Task: estimate the GGA-PBE result for monoclinic Al4 Ba1 Ge4 Zr1 (P2/m, No. 10).
Answer: mean distance from Ge to its 4 nearest neighbours 2.587 Å

Task: estimate the GGA-PBE result for monoclinic Ge5 Si7 (Cm, No. 8).
Answer: lattice constant a 20.52 Å, lattice constant b 3.955 Å and lattice constant c 6.840 Å

Task: estimate the PET-OMAD-S (machine-learned potential) result for the (110) facet of tetragonal TaP (tantalum monophosphide) (I41md, No. 109) (8.3 Å thin film).
Answer: surface energy 2.5 J/m²

Task: estimate the SCAN result for the (11-20) surface of ScAlN2 (R-3m) (4.6 Å film).
Answer: electron affinity 3.3 eV

Task: estimate the r²SCAN result for HfVO4 (Pmn21).
Answer: lattice constant a 3.127 Å, lattice constant b 9.262 Å and lattice constant c 4.621 Å

Q: What does MACE-MPA-0 (machine-learned potential) give for cubic Ag3 Co1 (Pm-3m, No. 221)?
A: The volume is 16 Å³ per atom.

Task: estimate the DFT-LDA result for F_{C} (next to 2 Hf and 4 Ta) in tetragonal C2 Hf1 Ta1 (P4/mmm, No. 123) (1/16 substitution).
Answer: density of states within about 0.4 eV of the Fermi level 0.285 states/eV per atom

Q: What does PBE+D3(BJ) give for a (010)-oriented monoclinic As1 B2 Ga1 N2 surface (Cm, No. 8) (6.0 Å thin film) (remark: doubtful: the cells may differ in a second way, such as a distortion that only some of them made, so their differences needn't come from the stated change)?
A: The ionization potential is 5.2 eV.

Task: estimate the PET-MAD-S 1.6 (machine-learned potential) result for the (11-20) surface of BaAlSi (P-6m2) (4.3 Å film).
Answer: surface energy 0.8 J/m²

Q: What does mBJ give for P substituting for O (4-fold site) in InAlO3 (P63/mmc) (1 in 18)?
A: The net spin moment of the cell is 1 μB and the largest spin moment on one atom is 0.396 μB.

Q: What does DFT-LDA give for the (100) facet of orthorhombic BiPO4 (bismuth orthophosphate) (Cmcm, No. 63) (10.5 Å thin film)?
A: The electron affinity is 4.7 eV.

Task: estimate the GGA-PBE result for the (110) surface of HfPtS2Se2 (Imm2) (10.6 Å film).
Answer: computed band gap 0.3 eV

Q: What does PBE+D3(BJ) give for a (010)-oriented beta-NaFeO2-type magnesium silicon nitride surface (9.7 Å thin film)?
A: The computed smallest direct gap is 3.151 eV.
In experiments on MgSiN2 (Pna21), the smallest direct gap is 6.35 eV (film, optical transmittance).

Q: What does GGA-PBE give for HfZrGeTiO8 (P2)?
A: The density is 5.587 g/cm³, the mean distance to the nearest neighbour is 1.946 Å, the lattice constant a is 5.477 Å, the lattice constant b is 5.494 Å, the lattice constant c is 5.790 Å and the β of the conventional cell is 117.9 °.

Q: What does MACE-MPA-0 (machine-learned potential) give for a (100)-oriented orthorhombic Mo1 Nb1 W1 surface (Fmm2, No. 42) (8.0 Å thin film)?
A: The surface energy is 3.2 J/m².

Q: What does DFT-LDA give for the (010) surface of Sb4Se3Te3 (C2/m) (6.2 Å film)?
A: The work function is 4.8 eV.

Task: estimate the GGA-PBEsol result for a (0001)-oriented hexagonal Au1 Li2 P1 surface (P63/mmc, No. 194) (11.7 Å thin film) (remark: doubtful: it includes the strain energy of another functional's geometry).
Answer: surface energy 0.5 J/m²

Q: What does WC give for a (110)-oriented chalcopyrite cadmium tin diphosphide surface (I-42d, No. 122) (8.3 Å thin film) (remark: doubtful: it includes the strain energy of another functional's geometry)?
A: The surface energy is 0.7 J/m².

Task: estimate the GGA-PBE result for a (110)-oriented monoclinic Ga1 K3 P2 surface (C2/c, No. 15) (21.8 Å thin film).
Answer: mean distance to the nearest neighbour 2.725 Å, distance between the film's outermost nuclei 19.05 Å and shortest distance between two atoms 2.163 Å

Q: What does GGA-PBE give for Cd2ZnHgSSe3 (Pm)?
A: The energy of mixing from Cd2Hg2SSe3 and Cd2Zn2SSe3 in the Pm structure is -2.769 meV/atom.

Task: estimate the GGA-PBE result for trigonal C1 Ge3 (P3m1, No. 156).
Answer: density of states within about 0.4 eV of the Fermi level 0.194 states/eV per atom

Q: What does rev-vdW-DF2 give for N substituting for O in H2NiO2 (P-3m1) (under +0.75% of biaxial strain in the (0001) plane, 5.56% N)?
A: The net spin moment of the cell is 17 μB and the largest spin moment on one atom is 1.584 μB.

Task: estimate the MACE-MPA-0 (machine-learned potential) result for hexagonal Br1 N1 Ti2 (P-6m2, No. 187).
Answer: volume 14 Å³ per atom

Q: What does PET-OMat-S (machine-learned potential) give for orthorhombic Ca1 Pd2 Zn3 (Cmmm, No. 65)?
A: The transverse speed of sound in a polycrystal is 2.325 km/s and the elastic Debye temperature is 295.8 K.

Task: estimate the GGA-PBEsol result for the (001) facet of stishovite (silicon(IV) oxide) (P42/mnm, No. 136) (8.0 Å thin film).
Answer: electron affinity 4.2 eV
Experiment gives SiO2 (amorphous) an electron affinity of 0.9 eV (300 K, approximate).

Task: estimate the PBE+D3(BJ) result for monoclinic Mg1 P2 S6 Ti1 (C2, No. 5) (remark: not the ground state).
Answer: density of states at the Fermi level 0.397 states/eV per atom, spin polarisation near the Fermi level 50.44 % and largest spin moment on one atom 1.047 μB

Q: What does PET-MAD-S 1.6 (machine-learned potential) give for monoclinic ordered Ag2Se0.5Te0.5 (Pc, No. 7) (remark: doubtful; without LO-TO splitting)?
A: The top optical phonon is 152 cm⁻¹.

Q: What does GGA-PBE give for a (100)-oriented rutile vanadium(IV) oxide surface (4.6 Å thin film)?
A: The density of states within about 0.2 eV of the Fermi level is 0.413 states/eV per atom, the spin polarisation near the Fermi level is 99.54 % and the largest spin moment on one atom is 1.039 μB.

Task: estimate the r²SCAN result for P_{Se} in a sheet of Nb1 S1 Se1 (14.3% P substitution) (remark: doubtful: the cells may differ in a second way, such as a distortion that only some of them made, so their differences needn't come from the stated change).
Answer: height between the outermost atoms 3.342 Å and change in area per atom -0.158 %

Q: What does GGA-PBEsol give for the (100) surface of Au3In (Pmmn) (4.7 Å film)?
A: The work function is 4.8 eV.

Task: estimate the PBE+D3(BJ) result for P_{Se} (site 2 of 2) in trigonal ordered SnS1.5Se0.5 (P3m1, No. 156) (25% P substitution).
Answer: computed gap between filled and empty levels 0.000 eV

Q: What does GGA-PBEsol give for a neutral Zn vacancy in MgZnO2 (Cmmm) (32-atom cell, from the pure elements)?
A: The defect formation energy is 6.0 eV.